With DFT (r2SCAN), we obtain for CoSn [Pm-3m] a total magnetic moment per atom of 0.50 μB/atom.

In the lab, LiFePO4 (Pnma) shows a saturation moment per atom of 0.6286 μB (orthorhombic olivine, single crystal, in a saturating field, 5 K, pulsed-field magnetization). With LDA+U, we obtain for LiFePO4 [Pnma] (remark: not the ground state) a total magnetic moment per atom of 0.57 μB/atom.

Calculations on Ge1 Ni1 Se2 [#99] (in the PbGeSe2 lattice) with DFT-PBE yield a total magnetic moment per atom of 0.29 μB/atom.

With PBE+U, we obtain for Co1 Na3 Ni4 O8 [#12] a total magnetic moment per atom of 0.12 μB/atom.

With HSE03, we obtain for Hf4Cr3N7 [C2/m] a total magnetic moment per atom of 0.57 μB/atom.

Calculations on Co1 Nb1 [#221] with AM05 yield a total magnetic moment per atom of 0.00 μB/atom.

Calculations on Bi2 Fe1 I2 Os1 [#10] ((100) biaxial strain, ε_∥ = +3%, ε_⊥ = 0) with DFT-PBEsol yield a total magnetic moment per atom of 0.29 μB/atom.

Calculations on Ca8ZnCuO10 [R-3m] with DFT-PBE yield a total magnetic moment per atom of 0.05 μB/atom.

With hybrid DFT (HSE06), we obtain for Cd2 Mg1 Mn1 S4 [#6] a total magnetic moment per atom of 0.62 μB/atom.

Calculations on Bi1 O6 Ru1 V2 [#146] with revTPSS (remark: not the ground state) yield a total magnetic moment per atom of 0.03 μB/atom.

With optB88-vdW, we obtain for Al1 C2 Ga1 Mn6 [#225] a total magnetic moment per atom of 0.77 μB/atom.

With DFT-PBEsol, we obtain for CsCl-type MnRh a total magnetic moment per atom of 2.01 μB/atom.

Calculations on Ba3 Gd1 In1 S6 [#167] with PBE+U yield a total magnetic moment per atom of 0.64 μB/atom.

Calculations on Cu1 O4 Rh2 [#227] (6 GPa) with PW91+U yield a total magnetic moment per atom of 0.11 μB/atom.

With optB88-vdW, we obtain for MnZnS2 [P-3m1] (on the lattice of MnZnSe2) a total magnetic moment per atom of 1.25 μB/atom.

Calculations on CoAg [P-6m2] (-3.6% uniaxial strain along [11-20]) with DFT-PBEsol yield a total magnetic moment per atom of 0.84 μB/atom.

In experiments on Cu1 Li2 O2 (Immm), the saturation moment per atom is 0.198 μB (single crystal, in a saturating field, 1.45 K, pulsed-field magnetization to 60 T). With revPBE, we obtain for Cu1 Li2 O2 [#15] a total magnetic moment per atom of 0.00 μB/atom.

With DFT-PBE, we obtain for Cu1 Gd1 La1 O4 [#107] (ε_biax = -0.75% in the (001) plane) a total magnetic moment per atom of 0.99 μB/atom.

With DFT (r2SCAN), we obtain for K2CoF5 [C2/m] a total magnetic moment per atom of 0.00 μB/atom.

With DFT-PBE, we obtain for Co2 Fe2 Ge2 Sc1 [#58] a total magnetic moment per atom of 0.88 μB/atom.

With DFT-PBEsol, we obtain for Ag1 Cr1 S2 [#160] ([1-100] axis strained uniaxially by -0.75%) a total magnetic moment per atom of 0.75 μB/atom.

With SCAN, we obtain for Nb1 O4 Ru1 [#65] a total magnetic moment per atom of 0.20 μB/atom.

With DFT-PBEsol, we obtain for Fe1 Ni3 Pt2 [#123] (ε_biax = -2% in the (001) plane) a total magnetic moment per atom of 0.84 μB/atom.

With DFT-PBE, we obtain for Fe1 Na1 O6 Sn2 [#15] (alternating spin-up and spin-down (001) planes) a total magnetic moment per atom of 0.00 μB/atom.

With PBE+rVV10L, we obtain for S3 Te1 V2 [#156] a total magnetic moment per atom of 0.26 μB/atom.

Calculations on Hf1 O8 Ti2 V1 [#6] ([100] axis strained uniaxially by +0.8%) with r²SCAN+D3(BJ)-ATM yield a total magnetic moment per atom of 0.08 μB/atom.

Calculations on Nb1 O8 Ti3 [#21] (ε_biax = -1% in the (001) plane) with DFT-PBE yield a total magnetic moment per atom of 0.03 μB/atom.

Measurements on F3 Ni1 Rb1 (P63/mmc) find a net moment of 0.151 μB/atom (at 4.2 K, from the saturation magnetisation, on a single crystal). With hybrid DFT (HSE06), we obtain for F3 Ni1 Rb1 [#221] a total magnetic moment per atom of 0.00 μB/atom.

With DFT (LDA), we obtain for a two-dimensional crystal of Te2 V1 (uniaxially strained in-plane by +0.75%, normal to a shortest lattice vector) a total magnetic moment per atom of 0.18 μB/atom.

Calculations on Ba2FeTaO6 [P4/mmm] with DFT (r2SCAN) yield a total magnetic moment per atom of 0.47 μB/atom.

With DFT (r2SCAN), we obtain for CaCo3Ge4O12 [C2] a total magnetic moment per atom of 0.45 μB/atom.

With DFT (LDA), we obtain for Mn1 Se1 Te1 Zn1 [#166] (alternating spin-up and spin-down (0001) planes) a total magnetic moment per atom of 0.21 μB/atom.